First-principles data

Task: estimate the r2SCAN+D4 result for CuNBr in P-3m1.
Answer: average volume per atom 21.4 Å³/atom

Task: estimate the r2SCAN+rVV10 result for SnS in I4_1/amd.
Answer: magnetic moment 0.00 Bohr magnetons per atom

Q: What does DFT-HSE06 give for Bi2SnFr2 in C2/m?
A: The calculated band gap is 0.00 eV.

Task: estimate the Boltzmann equation in PET-OMAD (on a structure that the potential relaxed and DFT didn't) result for PtSiS in Pca21 (temperature: 300).
Answer: phonon mean free path at 50% cumulative lattice thermal conductivity at 300 K (BTE, machine-learning potential) 203.6 nm

Task: estimate the DFT-r2SCAN result for L21 Zn2AuCu.
Answer: ρ_calc 11.48 g cm⁻³, formation energy with respect to competing phases 18 meV/atom, cohesive energy (E_coh) 2.70 eV/atom and total DOS at the Fermi energy 0.23 per eV per atom

Q: What does DFT-r2SCAN give for ordered Ba0.5Sr0.5TeO3 in P1?
A: The magnetic moment is 0.00 Bohr magnetons per atom.

Q: What does r2SCAN with spin-orbit coupling give for AuYC in P6_3/mmc?
A: The energy gap at the r²SCAN level with spin–orbit interaction is 0.00 eV.

Q: What does a learned potential, on a structure that the potential relaxed and DFT didn't give for SrS7O22 in P1?
A: The mean atomic volume of the structure optimised with a machine-learned potential and not with DFT is 14.45 Å³/atom, the MLIP formation energy (MLIP-relaxed structure, no DFT relaxation) is -1.483 eV/atom and the machine-learned force field energy above the hull of competing phases (MLFF-optimised geometry, not optimised by DFT) is 26 meV/atom.

Task: estimate the r2SCAN+rVV10 result for LiScS2O8 in R3.
Answer: ρ_calc 2.44 g cm⁻³, formation energy with respect to competing phases 57 meV/atom and cohesive energy (E_coh) 5.06 eV/atom

Q: What does r2SCAN+rVV10 give for rock-salt KBr in Fm-3m?
A: The ρ_calc is 2.83 g cm⁻³, the formation energy with respect to competing phases is -263 meV/atom and the cohesive energy (E_coh) is 3.18 eV/atom.
Measurements on it find a density of 2.75 g/cm³ (cubic, specific gravity) and a cohesive energy of 138.6 kcal/mol.

Task: estimate the DFT-r2SCAN result for SnKO2F in P4/mmm.
Answer: magnetic moment 0.00 Bohr magnetons per atom

Task: estimate the DFT (LDA) result for TaS2 in P6_3/mmc.
Answer: average volume per atom 17.8 Å³/atom
In the lab, TaS2 (P63/mmc) shows a volume of 19.18 Å³/atom (diffraction).

Q: What does DFT-r2SCAN give for ZrAsTe in Immm?
A: The average volume per atom is 24.1 Å³/atom.

Task: estimate the DFT-r2SCAN result for NaCl-type LaSb.
Answer: ρ_calc 6.12 g cm⁻³, cohesive energy (E_coh) 4.77 eV/atom and total DOS at the Fermi energy 0.059 per eV per atom
Measurements on LaSb (Fm-3m) find a cohesive energy of 913 kJ/mol (heats of formation).

Q: What does DFT-r2SCAN give for TaZr3CN3 in Pm-3m?
A: The ρ_calc is 8.88 g cm⁻³, the cohesive energy (E_coh) is 7.35 eV/atom and the total DOS at the Fermi energy is 0.322 per eV per atom.

Q: What does DFT-PBE give for ScCrC2 in P63/mmc?
A: The average volume per atom is 10.3 Å³/atom.

Q: What does an independent-particle absorption spectrum (r2SCAN, shifted to HSE06's gap) give for Sn4BaLi4Te7 in P-3m1 (gap: HSE06, wavelength: 589, thickness: 30)?
A: The calculated absorption onset relative to the band gap is 0.28 eV, the real refractive index (589 nm) is 5.26 and the birefringence (λ = 589 nm) is 0.492.

Task: estimate the G0W0 with spin-orbit coupling result for alpha-TeO2 in P41212.
Answer: calculated band gap 4.49 eV
In experiments on it, the optical gap is 3.75 eV (α).

Task: estimate the r2SCAN+rVV10 result for orthorhombic Ca2Si in Pnma.
Answer: conduction-band density of states effective mass 0.39 mₑ, minimum directional electron effective mass 0.14 mₑ, m*e along the heaviest axis 0.72 mₑ, energy of the next band above the CBM at the same k-point, relative to the CBM 0.85 eV, DOS effective mass md* for holes 0.85 mₑ and lowest hole effective mass in any crystal direction 0.22 mₑ

Q: What does r2SCAN+rVV10 give for ZrSi2 in Cmcm?
A: The calculated band gap is 0.00 eV.
Experimentally, it has a band gap of 0 eV (metallic, no gap).

Task: estimate the DFT-HSE06 result for thorium brannerite (Ti2ThO6).
Answer: calculated band gap 4.72 eV

Task: estimate the r2SCAN+rVV10 result for ZrTlTe3 in Pmmn.
Answer: average volume per atom 29.9 Å³/atom

Q: What does PBEsol with the coupling to phonons give for In2Ni3Se2 shandite?
A: The electronic heat capacity coefficient γel is 14.58 mJ/(mol K²).

Task: estimate the r2SCAN, for one domain at 0 K result for CaYAlO4 in I4mm.
Answer: absolute c-axis piezoelectric strain coefficient d33 5.0 pC/N